Simulation summary

InSiTe3 [P-31m]; r2SCAN meta-GGA; atomic volume 33 Å^3/atom
intermetallic KW$_{31}$ [Fm-3m, cubic], no spin; r2SCAN meta-GGA; atomic volume 16 Å^3/atom
strontium calcium molybdenum oxide Sr$_{23}$Ca$_8$MoO$_{32}$ [P4/mmm, tetragonal]; r2SCAN meta-GGA; atomic volume 16 Å^3/atom
Sc$_2$GeO$_5$ [C2/c, monoclinic]; r2SCAN meta-GGA; atomic volume 11 Å^3/atom
Ga$_3$Rh(NO$_2$)$_4$(NO$_3$)$_{16}$ [P1, triclinic]; r²SCAN+rVV10; atomic volume 12 Å^3/atom
Co8InB15O32 [P1]; r²SCAN+U; atomic volume 8 Å^3/atom
tungsten oxide WO$_3$ [R3c, rhombohedral]; r²SCAN+rVV10; atomic volume 13 Å^3/atom; vs experiment: WO3 (P21/c): volume = 13.24 Å³/atom (diffraction)
yttrium germanide Y$_3$Ge$_7$ [Cmmm, orthorhombic]; r2SCAN meta-GGA; atomic volume 21 Å^3/atom
intermetallic Co$_4$Al [I4/m, tetragonal]; r2SCAN meta-GGA; atomic volume 11 Å^3/atom
barium iridium arsenide BaIrAs$_2$ [Cmcm, orthorhombic]; r²SCAN+rVV10; atomic volume 23 Å^3/atom
SrGa2B2O7 [Cmcm]; r2SCAN meta-GGA; atomic volume 12 Å^3/atom; vs experiment: volume = 11.67 Å³/atom (diffraction)
Sc$_3$SbSe$_2$ [C2/c, monoclinic]; DFT (PBEsol); atomic volume 21 Å^3/atom
Ge$_2$Sb$_2$Se$_5$ [P-3m1, trigonal]; r²SCAN+rVV10; atomic volume 25 Å^3/atom
ordered GeTe$_{0.75}$Se$_{0.25}$ [R3m, rhombohedral]; r²SCAN+rVV10; atomic volume 26 Å^3/atom
ZrGeTe [P4/nmm, tetragonal]; r²SCAN+rVV10; atomic volume 23 Å^3/atom; vs experiment: volume = 21.42 Å³/atom (diffraction)
ullmannite NiSbS; r2SCAN meta-GGA; atomic volume 17 Å^3/atom; vs experiment: volume = 17.41 Å³/atom (diffraction)
Na$_2$TeO$_4$ [Pbcn, orthorhombic]; r2SCAN meta-GGA; atomic volume 13 Å^3/atom; vs experiment: volume = 13.22 Å³/atom (diffraction)
intermetallic Co$_4$Pt [I4/m, tetragonal]; r2SCAN meta-GGA; atomic volume 12 Å^3/atom
Hf$_8$Zr$_8$CN$_{15}$ [R3m, rhombohedral], no spin; r2SCAN meta-GGA; atomic volume 12 Å^3/atom
ScSi3 [Cmcm]; r2SCAN meta-GGA; atomic volume 17 Å^3/atom
Sc$_4$GeS$_2$ [Cmcm, orthorhombic]; r2SCAN meta-GGA; atomic volume 19 Å^3/atom
lithium hafnium tungsten oxide Li$_2$HfWO$_6$ [R3, rhombohedral]; HSE06 hybrid DFT; atomic volume 11 Å^3/atom
tantalum aluminum germanide Ta$_{18}$AlGe$_{11}$ [C2, monoclinic]; r2SCAN meta-GGA; atomic volume 16 Å^3/atom
HfTeSe4 [P2/m]; vdW-DF-cx; atomic volume 26 Å^3/atom
molybdenum nitride Mo$_4$N$_3$ [Imm2, orthorhombic]; r2SCAN meta-GGA; atomic volume 11 Å^3/atom
barium magnesium sulfide BaMg$_2$S$_3$ [Immm, orthorhombic]; r2SCAN meta-GGA; atomic volume 23 Å^3/atom
PaCoAs [P3m1]; r2SCAN meta-GGA; atomic volume 18 Å^3/atom
titanium tin boride Ti$_3$SnB [Pm-3m, cubic]; r2SCAN meta-GGA; atomic volume 16 Å^3/atom
potassium hafnium oxide K$_2$HfO$_3$ [P6$_3$/mcm, hexagonal]; r2SCAN meta-GGA; atomic volume 15 Å^3/atom
lanthanum iridium phosphide La$_5$Ir$_{19}$P$_{12}$ [P-62m, hexagonal]; DFT (PBEsol); atomic volume 16 Å^3/atom
barium tungsten oxide Ba$_3$W$_2$O$_9$ [R-3c, rhombohedral]; r2SCAN meta-GGA; atomic volume 15 Å^3/atom; vs experiment: volume = 14.77 Å³/atom (diffraction)
mercury beryllium telluride Hg$_3$BeTe$_4$ [P-43m, cubic]; r2SCAN meta-GGA; atomic volume 32 Å^3/atom